Simulation summary

[DFT (r2SCAN)] Ge₂N₂O in Cmc2₁, No. 36, uniaxial strain ∥ [010]: +3%: volume = 14.1 Å³ per atom [measured: unstrained Ge2N2O (Cmc21): volume 13.68 Å³/atom (diffraction)]
[PBEsol+D3(BJ)-ATM] Cu2ScAlCl8 in C2: volume = 22.9 Å³ per atom
[r2SCAN+D3(BJ)] Si₃GeTe₄I₄ in P1, No. 1, -0.75% isotropic strain within the (010) plane: volume = 35.5 Å³ per atom
[DFT (r2SCAN)] Ge₅C in P3m1, No. 156: volume = 19.2 Å³ per atom
[PET-OMAD-S (machine-learned potential)] Ca₂AuAg in Fm3̄m, No. 225: volume = 23.3 Å³ per atom
[vdW-DF3-opt1] SiP in Cm, No. 8: volume = 20.2 Å³ per atom [measured: SiP (Cmc21): volume 20.64 Å³/atom (293 K, diffraction)]
[DFT-PBEsol] Sc₃NbO in Pm3̄m, No. 221: volume = 16.7 Å³ per atom
[AM05] Ag₂Ga₂S₃Te in C2, No. 5, +0.75% isotropic strain within the (010) plane: volume = 23.2 Å³ per atom
[DFT (LDA)] 211 MAX phase Zr₂AlC: volume = 16.7 Å³ per atom
[hybrid DFT (HSE06)] SrTaNO₂ in Ima2, No. 46: volume = 13.1 Å³ per atom
[HSE03] Ti₂CGe MAX phase in P6₃/mmc, No. 194, +1.5% isotropic strain within the (101̄0) plane: volume = 13.4 Å³ per atom
[MACE-MPA-0 (machine-learned potential)] MgAuCuGa in F4̄3m, No. 216: volume = 15.9 Å³ per atom
[r2SCAN+D4] TeO₂ in P4₂/mbc, No. 135: volume = 16.2 Å³ per atom [measured: TeO2 (P41212): volume 14.66 Å³/atom (diffraction)]
[PET-OMat-S (machine-learned potential)] CsK₂TlCl₄ in P2/m, No. 10: volume = 35.9 Å³ per atom
[r2SCAN+rVV10] Ag4NiZn3 in P4/mmm: volume = 14.8 Å³ per atom
[DFT-PBEsol] NiAs-type SnCu, +2.4% isotropic strain within the (101̄0) plane: volume = 18.7 Å³ per atom [measured: unstrained SnCu (P63/mmc): volume 19.33 Å³/atom (diffraction)]
[HISS] Sr2ZnO2Cl2 in I4/mmm: volume = 17.9 Å³ per atom
[SCAN+rVV10] ordered Ta₀.₂₅Nb₀.₇₅Mo in Pmmm, No. 47, uniaxial strain ∥ [010]: +1.6%: volume = 16.5 Å³ per atom
[PET-OMat-S+D3(BJ) (machine-learned potential)] ZrS₃ in P2₁/m, No. 11, -1.2% isotropic strain within the (001) plane: volume = 19.8 Å³ per atom
[DFT (r2SCAN)] V2AgGa in P4/mmm: volume = 14.4 Å³ per atom
[HISS] Ca₃SeC₃ in P6̄m2, No. 187: volume = 18.9 Å³ per atom
[hybrid DFT (HSE06)] Sc2Ru2Al in Immm, +1.6% biaxial strain in the (001) plane: volume = 17.8 Å³ per atom
[DFT-PBEsol] Si₂Ge₃C in Imm2, No. 44: volume = 17.8 Å³ per atom
[DFT-PBEsol] C₃GeSi₆ in R3m, No. 160: volume = 13.8 Å³ per atom
[MACE-MPA-0 (machine-learned potential)] CdZn3O4 in P-4m2: volume = 13.4 Å³ per atom
[r2SCAN+D3(BJ)-ATM] BaSr₂CaSe₄ in P2/m, No. 10: volume = 30.8 Å³ per atom
[DFT-PBEsol] BaSr₂ZrAl₂O₉ in P3̄m1, No. 164: volume = 12.2 Å³ per atom
[PET-OMat-S (machine-learned potential)] MgCd₂SSe₂ in P3m1, No. 156: volume = 21.8 Å³ per atom
[hybrid DFT (HSE06)] AcLuTe₃ in Cmcm, No. 63: volume = 34.4 Å³ per atom
[vdW-DF-cx] Ba2AuCuP2 in P-6m2: volume = 23.9 Å³ per atom
[DFT-PBEsol] Ti₃Sn in Pm3̄m, No. 221: volume = 17.4 Å³ per atom
[PET-OMat-S (machine-learned potential)] Pt₂NiPdSi₂ in P4̄m2, No. 115: volume = 13.8 Å³ per atom